GGA-PBE run on ordered Cd0.25Zn0.75S0.5Se0.5 in P3m1, pressure: 2 GPa finished: lowest zone-centre optic mode frequency (negative when imaginary) = 32.88 cm-1
LAK run on InB2N3, sheet, +3% uniaxial strain in its plane, at right angles to a shortest lattice vector, other dimensions held finished: calculated E_g^dir = 3.441 eV
WC run on Co in Fd-3m finished: average volume per atom = 11.0 Å3/atom [lab value: Co (Fm-3m): volume = 11.13 Å³/atom (291 K, diffraction)]
PBE+D3(BJ) run on SiO2 in I41/amd finished: calculated E_g^dir = 6.664 eV [lab value: SiO2 (P42/mnm): optical gap = 8.75 eV (single crystal, 290 K, optical absorption threshold)]
GGA-PBEsol run on hexagonal PtSn finished: DOS within ~0.2 eV of E_F = 0.366 states/eV per atom, average Fermi velocity = 9.672 10⁵ m/s, Drude ħω_p (rms average over x, y and z) = 7.285 eV, unscreened plasma energy in the basal plane = 7.941 eV, intraband plasma energy for polarisation parallel to the c axis = 5.752 eV, mean ρ_0 × λ over crystal directions = 10.14 10⁻¹⁶ Ω m²
HSE06@PBE run on Al3AsSb2 in P3m1 finished: calculated energy band gap = 0.75 eV
Stillinger-Weber (force field) run on ordered Hg0.5Zn0.5S0.25Se0.75 in Pm finished: average volume per atom = 24.6 Å3/atom
GGA-PBE run on MgInAlO4 in Imma finished: average volume per atom = 11.5 Å3/atom